Simulation summary

With HISS, we obtain for Ga3AlPSb3 (space group Amm2) (on the lattice of Ga3AlPAs3) a theoretical band-gap energy of 0.89 eV.
Calculations on gadolinium orthogallate (space group C2/m) with SevenNet-0 (machine-learned potential) yield an ω_max(Γ) of the simulation cell of 657.2 cm^-1.
With r2SCAN meta-GGA, we obtain for Mg2ZnCdTe4 (space group Pm) (+2.4% biaxial strain in the (001) plane) a lowest optical-branch frequency at the BZ center (negative for an imaginary mode) of 37.23 cm^-1, an average ε∞ of 6.159 and a static refractive index n(0) averaged over directions of 2.482.
Calculations on YZrSn (space group P4/nmm) with DFT (PBEsol) yield an atomic volume of 25.3 Å^3/atom.
Calculations on L12 TaCo3 (space group Pm-3m) (biaxial ε∥ = +0.8%, (111) plane) with mBEEF yield an atomic volume of 11.5 Å^3/atom. Experimentally, unstrained TaCo3 (Pm-3m) has a volume of 12.36 Å³/atom (diffraction).
With HISS, we obtain for SnGe (space group P3m1) (biaxial ε∥ = +1.5%, (11-20) plane) an energy difference ΔE with respect to the unstrained lattice of 6.220 meV per atom and a half-trace of the in-plane stress tensor (compression negative) of 2.309 GPa.
With DFT-LDA, we obtain for BaHfAs2O8 (space group C2/m) (at a pressure of 16 GPa) a theoretical minimum direct band gap of 3.759 eV.
Calculations on orthorhombic SrCuO2 (+3.6% shear, axes [010] and [001]) with r2SCAN meta-GGA (remark: without LO-TO splitting) yield a highest-frequency Γ mode without LO–TO splitting of 578 cm^-1. In experiments on unstrained SrCuO2 (Cmcm), the highest zone-centre phonon is 580 cm⁻¹ (single crystal, polarized far-infrared reflectivity fit).